According to r2SCAN, Mg₄InGa₂ (No. 1) has an intraband plasma frequency of 4.60 eV, an rms Fermi velocity ⟨v_F²⟩^(1/2) of 7.10 ×10⁵ m/s, a figure of merit ρ0λ of 17.9 ×10⁻¹⁶ Ω m², a ħω_p,min of 3.56 eV, a Drude plasma energy (maximum over directions) of 5.83 eV and a product of resistivity and electron mean free path along the most favourable axis of 12.1 ×10⁻¹⁶ Ω m².

At the r²SCAN+U level, SrHfVO₅ (No. 15) shows a mean Bader effective charge QB of Sr of 1.66 e, a mean Bader effective charge QB of Hf of 2.73 e, a mean Bader effective charge QB of V of 2.12 e and a mean Bader effective charge QB of O of -1.30 e.

At the r²SCAN+U level, SrCa7Mn6Ti2O23 (P1) shows a Sr 4d projected DOS at the Fermi level (states/eV per Sr atom) of 0.003, a Ca 3d projected DOS at the Fermi level (states/eV per Ca atom) of 0.004, a Mn 3d projected DOS at the Fermi level (states/eV per Mn atom) of 0.25, a Ti 3d projected DOS at the Fermi level (states/eV per Ti atom) of 0.008 and an O 2p projected DOS at the Fermi level (states/eV per O atom) of 0.041.

According to r²SCAN+rVV10, C₁₈H₁₈N₂O (No. 2) has a me* of 4.60 mₑ.

At the r²SCAN+rVV10 level, SrScSb (No. 139) shows a B0 of 48 GPa.

At the r2SCAN level, Li2CaSn (Fm-3m) shows an intraband plasma frequency of 0.59 eV, an rms Fermi velocity ⟨v_F²⟩^(1/2) of 3.72 ×10⁵ m/s and a figure of merit ρ0λ of 666 ×10⁻¹⁶ Ω m².

According to r2SCAN, Zr₂Ti₄N₃S₃ (No. 15) has a NN Ti–N separation of 2.11 Å, a NN Zr–N separation of 2.21 Å and a NN Ti–S separation of 2.56 Å.

At the r²SCAN+rVV10 level, RbNaTeBr₆ (No. 149) shows an in-plane (ab) hole effective mass of 24 mₑ and a hole effective mass along [001] of 6.8 mₑ.

At the r2SCAN level, MgNb2O6 (Pbcn) shows an Eg (r2SCAN, no SOC) of 4.11 eV. Measurements on it find an optical gap of 4.2 eV (single crystal, 15 K, optical absorption edge).

At the r2SCAN level, barium zirconium borate (No. 167) shows an average volume per atom of 13.2 Å^3/atom. When BaZr(BO3)2 (R3c) is measured, the volume is 13.07 Å³/atom (diffraction).

At the r2SCAN level, Na₂ZrSe₂S (No. 12) shows a mean Bader effective charge QB of Na of 0.86 e, a mean Bader effective charge QB of Zr of 2.15 e, a mean Bader effective charge QB of Se of -1.27 e and a mean Bader effective charge QB of S of -1.33 e.

At the r2SCAN level, Mg₁₄CuBi (No. 187) shows a Cu 3d projected DOS at the Fermi level (states/eV per Cu atom) of 0.076, a Bi 6s projected DOS at the Fermi level (states/eV per Bi atom) of 0.013 and a Bi 6p projected DOS at the Fermi level (states/eV per Bi atom) of 0.46.